YBa2S3, (010) film, about 13 Å thick (on the ordered crystal's own axes), with Te for the outermost S
functional: r²SCAN
density of states N(E) averaged over approximately E_F ± 0.2 eV: 0.374 states/eV per atom

hexagonal hafnium nitride (HfN) in No. 194, (10-10)-oriented surface, 13.5 Å film
functional: HISS
density of states N(E) averaged over approximately E_F ± 0.2 eV: 0.249 states/eV per atom

HfTaS2Se2 in P2/m
functional: r2SCAN+rVV10
density of states N(E) averaged over approximately E_F ± 0.2 eV: 0.332 states/eV per atom

tetragonal Pd2CeSi2 in No. 139
functional: HSE
density of states N(E) averaged over approximately E_F ± 0.2 eV: 0.390 states/eV per atom
spin polarization near E_F: -0.76 %
highest spin magnetic moment among all atomic sites: 0.960 μB
experimental value: ordered moment 0.62 μB (ThCr2Si2-type tetragonal, for Ce, neutron diffraction)

tetragonal Ga2Ni2Ba(100) surface in No. 139, 6.2 Å film
functional: GGA-PBEsol
density of states N(E) averaged over approximately E_F ± 0.2 eV: 0.740 states/eV per atom

tetragonal Au2Sr4N(001) surface in No. 139, 15.7 Å film
functional: HISS
remark: doubtful
density of states N(E) averaged over approximately E_F ± 0.2 eV: 0.441 states/eV per atom

NbRh in P21/m, (010) surface, 9.1 Å film
functional: HSE
density of states N(E) averaged over approximately E_F ± 0.2 eV: 0.805 states/eV per atom

half-Heusler RuZrSb(110) surface, 11.1 Å film
functional: HSE
density of states N(E) averaged over approximately E_F ± 0.2 eV: 0.582 states/eV per atom

orthorhombic Mo2W3Ta3 in No. 71
functional: HSE
density of states N(E) averaged over approximately E_F ± 0.2 eV: 0.435 states/eV per atom

V2W5, (001) film, about 14 Å thick ({310} on the underlying cubic axes), with Ta for the outermost W
functional: SCAN+rVV10
density of states N(E) averaged over approximately E_F ± 0.2 eV: 0.723 states/eV per atom

hexagonal magnesium germanide (Mg2Ge) in No. 189
functional: rVV10
density of states N(E) averaged over approximately E_F ± 0.2 eV: 0.248 states/eV per atom

RhIr8, (100) film, about 8 Å thick ({110} on the underlying cubic axes)
functional: HSE
density of states N(E) averaged over approximately E_F ± 0.2 eV: 0.882 states/eV per atom

Mg2Ga in P63/mmc, (0001) surface, 7.2 Å film
functional: HSE12
remark: doubtful
density of states N(E) averaged over approximately E_F ± 0.2 eV: 0.414 states/eV per atom

tetragonal Ag2Nb3(110) surface in No. 139, 7.1 Å film
functional: r²SCAN
density of states N(E) averaged over approximately E_F ± 0.2 eV: 0.732 states/eV per atom

tetragonal PtCo2W(100) surface in No. 119, 3.7 Å film
functional: r2SCAN+rVV10
density of states N(E) averaged over approximately E_F ± 0.2 eV: 0.569 states/eV per atom
spin polarization near E_F: 22.77 %
highest spin magnetic moment among all atomic sites: 1.942 μB

ZrInSb2 in Amm2, (010) surface, 4.0 Å film
functional: HSE
density of states N(E) averaged over approximately E_F ± 0.2 eV: 0.719 states/eV per atom

AlHf2C MAX phase in No. 194
functional: HSEsol
density of states N(E) averaged over approximately E_F ± 0.2 eV: 0.238 states/eV per atom

monoclinic AuPd5(100) surface in No. 12, 9.0 Å film
functional: MVS
density of states N(E) averaged over approximately E_F ± 0.2 eV: 1.885 states/eV per atom

Ti2Sn, (10-10) film, about 8 Å thick
functional: WC
density of states N(E) averaged over approximately E_F ± 0.2 eV: 1.202 states/eV per atom

cubic ZnIr2Zr(110) surface in No. 225, 4.4 Å film
functional: GGA-PBEsol
density of states N(E) averaged over approximately E_F ± 0.2 eV: 0.599 states/eV per atom

tetragonal AgPdSrSi2(100) surface in No. 119, 4.3 Å film
functional: DFT-LDA
density of states N(E) averaged over approximately E_F ± 0.2 eV: 0.448 states/eV per atom

monoclinic TaHfSe2Te2 in No. 10, sheet, 3 layers
functional: rVV10
density of states N(E) averaged over approximately E_F ± 0.2 eV: 0.488 states/eV per atom

tetragonal Ga2CuTe4(101) surface in No. 121, 5.2 Å film
functional: HSE
density of states N(E) averaged over approximately E_F ± 0.2 eV: 0.916 states/eV per atom

Ti2CrTe4, (110) film, about 7 Å thick (on the ordered crystal's own axes), with Se for the outermost Te
functional: GGA-PBEsol
density of states N(E) averaged over approximately E_F ± 0.2 eV: 0.598 states/eV per atom
spin polarization near E_F: -6.99 %
highest spin magnetic moment among all atomic sites: 3.291 μB

orthorhombic Ti5Sb(010) surface in No. 65, 19.5 Å film
functional: HSE
density of states N(E) averaged over approximately E_F ± 0.2 eV: 0.814 states/eV per atom

tetragonal Ir4BaSi4(001) surface in No. 87, 4.1 Å film
functional: r²SCAN
remark: doubtful
density of states N(E) averaged over approximately E_F ± 0.2 eV: 0.597 states/eV per atom

Nb2HfGe, (001) film, about 8 Å thick (on the ordered crystal's own axes), with V for the outermost Nb
functional: GGA-PBEsol
density of states N(E) averaged over approximately E_F ± 0.2 eV: 1.049 states/eV per atom

orthorhombic Zn3CuAg2(010) surface in No. 65, 12.6 Å film
functional: HSE12
density of states N(E) averaged over approximately E_F ± 0.2 eV: 0.214 states/eV per atom

tetragonal Pt4Mo5 in No. 139
functional: r²SCAN
density of states N(E) averaged over approximately E_F ± 0.2 eV: 0.763 states/eV per atom

Mn2Fe3Pd3Ni2 in P4mm, (110) surface, 7.6 Å film
functional: r²SCAN
remark: not the ground state
density of states N(E) averaged over approximately E_F ± 0.2 eV: 0.499 states/eV per atom
spin polarization near E_F: -49.53 %
highest spin magnetic moment among all atomic sites: 4.475 μB

monoclinic Al2Pd8Sb(100) surface in No. 12, 13.2 Å film
functional: r2SCAN+SOC
density of states N(E) averaged over approximately E_F ± 0.2 eV: 0.375 states/eV per atom

tetragonal Ni4LaSi2(101) surface in No. 140, 12.8 Å film
functional: r2SCAN+rVV10
density of states N(E) averaged over approximately E_F ± 0.2 eV: 0.625 states/eV per atom